Computed values

HSE06 predicts that PdPtRhY [Pmmm, orthorhombic] (remark: without LO-TO splitting) has a top zone-centre optical mode of 200 1/cm.
r2SCAN+D3(BJ) predicts that Ga3AlO4F4 [P3m1, trigonal] (remark: without LO-TO splitting) has a top zone-centre optical mode of 726 1/cm.
PBEsol gives Cr3Al [Fm-3m] (on the lattice of Co3Al) (remark: without LO-TO splitting) a top zone-centre optical mode of 442 1/cm.
r²SCAN predicts that Sn2CdPb2S5 [R-3m, rhombohedral] (remark: without LO-TO splitting) has a top zone-centre optical mode of 242 1/cm.
SevenNet-l3i5+D3(BJ) (machine-learned potential) predicts that α-MgCl2 (+1.8% shear, axes [1-100] and [11-20]) (remark: without LO-TO splitting) has a top zone-centre optical mode of 332 1/cm.
PET-OMAD-S (machine-learned potential) predicts that Nb3Ti3Si4 [Amm2, orthorhombic] (remark: without LO-TO splitting) has a top zone-centre optical mode of 465 1/cm.
r²SCAN predicts that GePb2Te3 [P-3m1, trigonal] (external pressure of 4 GPa) (remark: without LO-TO splitting) has a top zone-centre optical mode of 153 1/cm.
PET-OMat-S (machine-learned potential) predicts that ZnAuTi4 [P4/mmm, tetragonal] (remark: without LO-TO splitting) has a top zone-centre optical mode of 293 1/cm.
PET-OMat-S (machine-learned potential) predicts that Sn3Mg5Se8 [R-3m, rhombohedral] (remark: without LO-TO splitting) has a top zone-centre optical mode of 236 1/cm.
r²SCAN gives SnCd2SiP4 [I-42m, tetragonal] (cell parameters taken from Cd2SnSiAs4) (remark: without LO-TO splitting) a top zone-centre optical mode of 404 1/cm.
HSE06 gives ScCsS2 [P6_3/mmc, hexagonal] (under uniaxial strain of -1.5% in the [1-100] direction) (remark: without LO-TO splitting) a top zone-centre optical mode of 374 1/cm.
PET-OMAD-S (machine-learned potential) gives Mg2Ag2Sr3P4 [P-3m1, trigonal] (remark: without LO-TO splitting) a top zone-centre optical mode of 323 1/cm.
HSEsol predicts that InCu [P6/mmm, hexagonal] (remark: without LO-TO splitting) has a top zone-centre optical mode of 218 1/cm.
r²SCAN gives TlCs4I4Cl [I4, tetragonal] (+1.6% [100] uniaxial strain, lateral dimensions fixed) (remark: without LO-TO splitting) a top zone-centre optical mode of 106 1/cm.
PBEsol predicts that cubic CaZrF6 [Fm-3m] (+2.4% biaxial strain in the (001) plane, other dimensions held) (remark: without LO-TO splitting) has a top zone-centre optical mode of 593 1/cm. Experimentally, unstrained CaZrF6 (Fm-3m) has a highest zone-centre phonon of 637 cm⁻¹ (powder, 295 K, micro-Raman).
HSE06 predicts that antiperovskite Mn4N (remark: without LO-TO splitting) has a top zone-centre optical mode of 554 1/cm.